When GeBi2Te4 (R-3m) (-1.2% [11-20] uniaxial strain) is calculated with GFN1-xTB (tight binding), the cell volume per atom is 28.3 A^3/atom. In the lab, unstrained GeBi2Te4 (R-3m) shows a volume of 29.61 Å³/atom (diffraction).
We ran rev-vdW-DF2 on AgAlOSe (P4/nmm) and found that its cell volume per atom is 15.5 A^3/atom.
When In3GaBSb5 (R3m) (-1% [0001] uniaxial strain) is calculated with DFT (r2SCAN), the unit-cell edge length a is 4.416 Å, the c is 53.99 Å, the density is 5.648 g/cc, the average nearest-neighbor distance is 2.627 Å, the shortest In–neighbor distance in the first coordination shell is 2.763 Å and the first-shell In bond distance (max.) is 2.811 Å.
We ran DFT (r2SCAN) on AuIn2 (Fm-3m) (+5.4% shear strain between [001] and [110]) and found that its τ is 1.482 GPa.
When SrMg2Ag4 (I4/mmm) (+3% uniaxial strain along [110]) is calculated with DFT (PBEsol), the cell volume per atom is 20.9 A^3/atom.
When HoSe (I4/mmm) is calculated with DFT (PBEsol) (remark: doubtful), the cell volume per atom is 23.8 A^3/atom. When HoSe (Fm-3m) is measured, the volume is 22.91 Å³/atom (diffraction).
When Zr3Ta3In2 (I4mm) is calculated with SOGGA, the density of states N(E) averaged over approximately EF ± 0.2 eV is 0.778 states/eV per atom.
We ran MS1 on Ga2TeSe (P3m1) (P3m1-type order, 0% pairs of dissimilar atoms) (remark: doubtful: it includes the strain energy of another functional's geometry) and found that its energy relative to the P-6m2 ordering with 33% unlike pairs is 1.297 meV atom⁻¹.